Simulation summary

| Crystal | Symmetry | System | experiment | Theory | Remark | Result |
|---|---|---|---|---|---|---|
| NbTi3O8 | Cm | - | - | DFT-PBEsol | - | DOS within ~0.4 eV of E$_{F}$ 0.329 states/eV per atom |
| Ni-Zn compound NiZn$_{3}$ | Pm$\bar{3}$m, no. 221 | - | - | DFT-PBEsol | - | cell volume per atom 12.4 A^3/atom |
| MnMgC$_{2}$O$_{6}$ | R$\bar{3}$, no. 148 | - | - | PBE+U | - | theoretical lowest unoccupied minus highest occupied band energy on the Brillouin-zone sampling grid (can exceed the band gap, 0 if smaller than 0.1 eV) 4.08 eV |
| hafnium zirconate | P$\bar{4}$m2, no. 115 | -2% uniaxial strain along [001] | - | MACE-MPA-0+D3(BJ) (machine-learned potential) | - | strain energy 4.364 meV atom⁻¹; σ (uniaxial, tension positive) -6.363 GPa |
| Ir4GeSi3 | Pm | - | - | DFT-PBE | - | calculated density 12.94 g/cc; mean nearest-neighbour (NN) spacing 2.438 Å; lattice parameter a 5.579 Å; unit-cell edge length b 3.386 Å; unit cell dimension c 6.291 Å; lattice angle β of the conventional cell 90.03 deg |
| rhombohedral KNbO3 | R3m | +2% biaxial strain in the (0001) plane | unstrained KNbO3 (P4mm): volume 12.98 Å³/atom (diffraction) | CHGNet 0.3.0 (machine-learned potential) | - | cell volume per atom 14.1 A^3/atom |
| HgSbSe2 | R-3m | on the lattice of HgSbS2 | - | DFT-PBE | - | DOS within ~0.2 eV of E$_{F}$ 0.464 states/eV per atom; average band velocity magnitude at E$_{F}$ 7.299 10⁵ m/s |
| Ti-Ta-Nb-Co compound TiTaNbCo$_{9}$ | P4mm, no. 99 | - | - | DFT-PBE | - | ΔE$_{f}$ -0.22 eV per atom |
| Mn-Ni compound MnNi$_{2}$ | I4/mmm, no. 139 | - | - | rev-vdW-DF2 | not the ground state | cell volume per atom 10.5 A^3/atom |
| TiIn$_{3}$O$_{6}$ (titanium indium oxide) | R3, no. 146 | - | - | r2SCAN+rVV10 | doubtful: it includes the strain energy of another functional's geometry | ΔE$_{f}$ -2.20 eV per atom |
| Mg$_{2}$AsI | R3m, no. 160 | -3% biaxial strain in the (0001) plane | - | DFT (LDA) | - | strain energy 16.00 meV atom⁻¹; average in-plane normal stress (+ tensile, − compressive) -2.946 GPa |
| TiGe (titanium germanide) | F$\bar{4}$3m, no. 216 | - | - | DFT-PBEsol | - | cell volume per atom 23.9 A^3/atom |